DFT results

formula & symmetry & case & functional & result & lab value \\
\hline
ZrTaC2 & P4/mmm & (110) surface, 4.6 Å film & r2SCAN meta-GGA & DOS within ~0.2 eV of EF 0.276 states/eV per atom & - \\
L12 LiAl3 & - & (111) face, 11.6-Å-thick slab & MACE-MPA-0 (machine-learned potential) & surface energy γ 0.62 J/m2 & - \\
zinc-blende GaAs & F-43m & - & GW (G₀W₀@PBE) & computed energy band gap 0.88 eV & band gap 1.42 eV (300 K, bulk) \\
Ag & R-3m & - & DFT (PBEsol) & V/N 16.7 Å³/atom & Ag (Fm-3m): volume 17.05 Å³/atom (293 K, diffraction) \\
InGa2Al2Sb5 & R3m & (11-20) face, 4.5-Å-thick slab & DFT (PBE) & E_vac − E_VBM 4.94 eV & - \\
GaSe & P-6m2 & - & SevenNet-0+D3(BJ) (machine-learned potential) & V/N 24.8 Å³/atom & volume 24.14 Å³/atom (diffraction) \\
MgCd3O4 & Amm2 & (010) face, 4.3-Å-thick slab & DFT-LDA & work function φ 5.51 eV & - \\
MoW2S6 & Cm & ultrathin sheet, 1-layer slab & r²SCAN+D3(BJ) & electron band mass 0.35 m_0 & - \\
HfTaCN & R3m & neutral carbon-on-nitrogen antisite, 28-atom supercell, referenced to the pure elements & r2SCAN meta-GGA & defect formation enthalpy ΔHf 1.12 eV & - \\
ScInGa2O6 & P-3m1 & (10-10) face, 11.5-Å-thick slab & DFT (PBE) & conduction band minimum below the vacuum level 4.41 eV & - \\
Li2Pd4ZnSn & R-3m & indium replacing zinc, 1 out of 4 & r2SCAN meta-GGA & DOS within ~0.4 eV of EF 0.371 states/eV per atom & - \\
MgCdZnO3 & P2_1 & - & DFT (PBEsol) & lattice constant a 3.366 Å; unit-cell parameter b 5.200 Å; unit-cell parameter c 9.128 Å & - \\